Calculated properties

CuCd(SeO3)2 [P21/c], on the r2SCAN structure by LC-ωPBE → theoretical band gap 9.2 eV
CsB3O5 [P2_12_12_1, no. 19], at the r2SCAN geometry by CAM-B3LYP → theoretical least direct gap 10.33 eV [expt.: optical gap 7.42 eV (absorption edge)]
Ba6BiB3S12 [P21/c] by r2SCANh → lattice constant a 12.987 Å, lattice constant b 21.218 Å, lattice constant c 8.481 Å, cell angle β 101.85 degrees
chalcopyrite ZnSiP2 [I-42d, no. 122] by PBE+D3 → bulk modulus 93 GPa [expt.: bulk modulus 97.5 GPa (powder)]
Ba2BiInSe5 [Cmc2_1, no. 36] by optB88-vdW → volume 31 Å³ per atom [expt.: volume 30.29 Å³/atom (293 K, diffraction)]
Pd by AM05 → isotropic shear modulus 53.4 GPa, isotropic Young's modulus 147 GPa, isotropic Poisson's ratio 0.379, elastic constant C11 246 GPa, elastic constant C12 182 GPa, elastic constant C13 182 GPa [expt.: shear modulus 50 GPa, Young's modulus 124 GPa (298 K), Poisson's ratio 0.38 (polycrystalline average), C11 227.1 GPa (single crystal, 300 K), C12 177.1 GPa (single crystal, 293 K, ultrasonic)]
TbB4 [P4/mbm] by rev-vdW-DF2 → elastic constant C33 441 GPa, elastic constant C44 117 GPa, elastic constant C66 134 GPa
eulytite (Bi4Si3O12) by hybrid DFT (HSE06) → isotropic shear modulus 53.6 GPa, isotropic Young's modulus 122 GPa, isotropic Poisson's ratio 0.136, elastic constant C11 129 GPa, elastic constant C12 19.1 GPa, elastic constant C13 19.1 GPa
Pb2MnO4 [P-42_1c, no. 114] by LAK (remark: in its own antiferromagnetic order) → net magnetic moment 0.0 μB per atom
LaTe3 [Cmcm, no. 63] by AM05 → volume 33 Å³ per atom
GdVO4 [I41/amd] by PBE+U → isotropic shear modulus 44.9 GPa, isotropic Young's modulus 120 GPa, isotropic Poisson's ratio 0.333, elastic constant C11 209 GPa, elastic constant C12 41.0 GPa, elastic constant C13 78.7 GPa
CeRu4Sb12 [Im-3] by HSE06, corrected for spin-orbit coupling → formation energy -0.5 eV per atom